How well do first-principles methods describe C2H2Cl4 (P21/c)?

Volume
- expt.: 18.25 Å³/atom (150 K, diffraction)
- calculated, SevenNet-0+D3(BJ) (machine-learned potential): 17.47 Å³/atom
- calculated, HSE06+D3(BJ): 17.64 Å³/atom
- calculated, PBEsol+D3: 16.01 Å³/atom
- calculated, r²SCAN+rVV10: 16.93 Å³/atom
- calculated, MACE-MPA-0+D3(BJ) (machine-learned potential): 17.84 Å³/atom
- calculated, LDA: 15.31 Å³/atom
- calculated, HSE06+D3: 18.87 Å³/atom
- calculated, r²SCAN+D3(BJ): 17.33 Å³/atom
- calculated, rVV10: 16.9 Å³/atom